{"compound": "palladium aluminum iodide (Pd₅AlI₂)", "space_group": "#139", "method": "r²SCAN", "volume [Å³/atom]": 21.2, "experiment": "volume 20.07 Å³/atom (diffraction)"}
{"compound": "Cu1 In3 Na4 S12 Sc2 Zr1", "space_group": "#11", "system": "(214̄) face", "method": "r²SCAN+rVV10", "surface energy [J/m2]": 0.54}
{"compound": "manganese iron chromium nitride (Mn₅FeCr₆N₁₂)", "space_group": "#8", "method": "r²SCAN", "density [g/cm³]": 6.12, "energy above competing phases [meV/atom]": 72, "cohesive energy [eV/atom]": 4.75, "states at Fermi level [per eV per atom]": 0.31}
{"compound": "Ag2 Mg1 Se4 Si1", "space_group": "#82", "method": "r²SCAN+rVV10", "energy of formation [eV/atom]": -0.60}
{"compound": "Ba13Ta16O48", "space_group": "P-6m2", "system": "neutral O vacancy", "method": "r²SCAN", "change of the net moment by a vacancy [μB]": 0.49}
{"compound": "FeCo2Pt3", "space_group": "Cmmm", "method": "r²SCAN", "largest atomic moment [μB]": 3.39, "magnetisation [T]": 1.21, "size of the spin polarisation at Fermi level [%]": 55, "lead of parallel spins over the best other order [meV per magnetic atom]": 9}
{"compound": "lanthanum bismuth oxide (La₆Bi₈O₂₁)", "space_group": "#12", "method": "r²SCAN", "bulk modulus [GPa]": 34}
{"compound": "Cu2 Li1 S4 Sb1", "space_group": "#82", "method": "HSE06+D3", "net moment [μB/atom]": 0.00}